| Compound | Space group | Case | Theory | Calculated VBM–CBM gap [eV] | experiment |
|---|---|---|---|---|---|
| K2PdC2 | P-3m1, #164 | +0.5% axial strain in the [0001] direction | DFT-PBE | 1.4 | K2PdC2 (P-3m1): optical gap 2.55 eV (at the absorption edge's inflection point, at an unstated temperature, by diffuse reflectance, on a powder) |
| AlAs | - | - | PBE0 | 2.8 | band gap 2.17 eV (300 K) |